r2SCANh run on Mg16SbS15 (Fmm2, orthorhombic) finished: volume = 23 Å³/atom
r2SCAN+D4 run on HfTeSe4 (P2/m, monoclinic) finished: volume = 27 Å³/atom
r2SCAN+rVV10 run on trigonal FeGa2S4 finished: volume = 20 Å³/atom; vs expt.: volume 19.91 Å³/atom (diffraction)
r2SCAN run on Fe19Si12O48 (P-1, triclinic) finished: volume = 11 Å³/atom
r2SCAN run on Mg2ScTaO6 (R3, rhombohedral) finished: volume = 11 Å³/atom
r2SCAN+rVV10 run on thortveitite-type Mg2As2O7 (C2/m, monoclinic) finished: volume = 12 Å³/atom; vs expt.: volume 11.77 Å³/atom (diffraction)
r2SCAN+rVV10 run on Ti3Zn2O (P4132, cubic) finished: volume = 13 Å³/atom
r2SCAN run on VBe7Sn8Sb16 (P1, triclinic) finished: volume = 29 Å³/atom
HSE06 run on Ag3CuTa12O32 (P2), no spin finished: volume = 11 Å³/atom
r2SCAN+rVV10 run on CaScSb (I4/mmm) finished: volume = 27 Å³/atom
r2SCAN+rVV10 run on CdGa6Te10 (C2, monoclinic) finished: volume = 32 Å³/atom
r2SCAN run on BaCuSi (P213) finished: volume = 24 Å³/atom
HSE06 run on Pb2Nb2O7 (Cmc21) finished: volume = 14 Å³/atom
r2SCAN+rVV10 run on La6IrO12 (R-3, rhombohedral) finished: volume = 16 Å³/atom
r2SCAN run on SrNiHf7O16 (P1) finished: volume = 12 Å³/atom
r2SCAN run on Lu3Sc2Te7 (C2/m, monoclinic) finished: volume = 29 Å³/atom
HSE06 run on Sr6ScCr(BO3)6 (R-3, rhombohedral) finished: volume = 12 Å³/atom
r2SCAN run on Zr3C2 (R-3m, rhombohedral) finished: volume = 16 Å³/atom
r2SCAN run on face-centered cubic Nd finished: volume = 36 Å³/atom; vs expt.: Nd (P63/mmc): volume 34.18 Å³/atom (diffraction)
r2SCAN run on La31Y (Pm-3m, cubic) finished: volume = 37 Å³/atom
HSE06 run on Au2GaBS4 (I-4, tetragonal) finished: volume = 19 Å³/atom
r2SCAN run on Ti2MoPb (Fm-3m) finished: volume = 18 Å³/atom
r2SCAN+rVV10 run on LiTbS2 (R-3m) finished: volume = 20 Å³/atom
r2SCAN run on BeSiAsP (Cc, monoclinic) finished: volume = 18 Å³/atom
r2SCAN run on Li3Rh2Bi2 (R3m) finished: volume = 18 Å³/atom
r2SCAN run on MgNiSi2O6 (C2/c) finished: volume = 10 Å³/atom
r2SCAN run on AgCo7Ge8Te8 (P1, triclinic) finished: volume = 19 Å³/atom
r2SCAN run on β-MnO2 finished: volume = 9 Å³/atom; vs expt.: volume 9.26 Å³/atom (diffraction)
PBEsol run on Ca2Pd4As3 (I-4m2, tetragonal) finished: volume = 19 Å³/atom
r2SCAN run on CuHg12Cd11O24 (C2/m) finished: volume = 15 Å³/atom
r2SCAN+rVV10 run on Cu2ZnGeTe2Se2 (C2, monoclinic) finished: volume = 24 Å³/atom
r2SCAN+rVV10 run on LaCrSb3 (Pbcm, orthorhombic) finished: volume = 26 Å³/atom